Crystal; Space group; System; Theory; Result; experiment
Cl1 I1 Li2; I-42d; +1.5% biaxial strain in the (001) plane; HSE06; calculated E_g (direct) 5.463 eV; -
Ga1 Nb1 O6 Sr2; I4/m; -; rMGGAC; calculated E_g (direct) 4.078 eV; band gap 3.8 eV (powder, diffuse reflectance)
Mg1 Se5 Te2 Zn6; R3m; -; TASK; calculated E_g (direct) 1.650 eV; -
Al2SbBi; I-42d; -; revPBE0; calculated E_g (direct) 1.802 eV; -
Ca1 O6 Ta2; P4/mmm; -; HSE06; calculated E_g (direct) 4.224 eV; -
Cd1 P1 S2 Se1; C2/m; -; DD-PBE0; calculated E_g (direct) 3.232 eV; -
zinc-blende HgSe; F-43m; -1% biaxial strain in the (110) plane; TPSSh; "calculated E_g (direct) 0.212 eV; mean in-plane normal stress in the tension-positive convention -0.724 GPa"; unstrained HgSe (F-43m): band gap 0.0 eV (zero-gap material)
Ba1 Sn1 Sr1; F-43m; -; HSE06; calculated E_g (direct) 0.723 eV; -
Ba3PbTa2O9; P-3m1; -; HSE06; calculated E_g (direct) 3.924 eV; -
As1 Ba1 Ca2 P1; P4mm; -; DD-r2SCANH; calculated E_g (direct) 3.012 eV; -
2H delafossite AgAlO2; -; -; SCAN; calculated E_g (direct) 3.013 eV; -
Ba4 S1 Se3; R-3m; on the lattice of Pb4SSe3; HSE06; calculated E_g (direct) 2.430 eV; -
Ga5AlP4Sb2; Pmm2; -1.5% biaxial strain in the (001) plane; r2SCAN+D3(BJ); calculated E_g (direct) 0.733 eV; -
BaAl2Se2Te2; Cccm; -; r2SCAN; calculated E_g (direct) 2.942 eV; -
Mg2 S4 Se1 Zn3; R3m; on the lattice of Mg2Cd3S4Se; HSE06; calculated E_g (direct) 2.278 eV; -
Cu2 Ga1 In1 Se2 Te2; P1; -; HISS; "calculated E_g (direct) 1.611 eV; directionally averaged hole effective mass (harmonic mean) 0.272 mₑ"; -
As2 Se3; P-3m1; -; r2SCAN+D3(BJ); calculated E_g (direct) 0.684 eV; As2 Se3 (phase not stated): smallest direct gap 2.2 eV (single crystal, optical absorption and photoconduction)
Cd1 Pb3 S3 Se1; R3m; -; MN15-L; calculated E_g (direct) 0.938 eV; -
Al1 P1 Se3; C2/m; -; HSE06+D3(BJ); calculated E_g (direct) 1.490 eV; -
Bi2 O6 Sr1 Ti1; R3; at 4 GPa; evGW@r2SCAN; calculated E_g (direct) 4.261 eV; -
Sn1 Sr4 Te5; I4/mmm; -; evGW0@PBEsol; calculated E_g (direct) 1.279 eV; -
In1 S2 Sc1; P6_3/mmc; -3% biaxial strain in the (0001) plane; LDA; calculated E_g (direct) 1.554 eV; -
CuInSiS4; I-4; +0.5% biaxial strain in the (001) plane; revM06; calculated E_g (direct) 4.539 eV; -
Se2 Te1; C2; -; HSE06+D3(BJ); calculated E_g (direct) 1.293 eV; -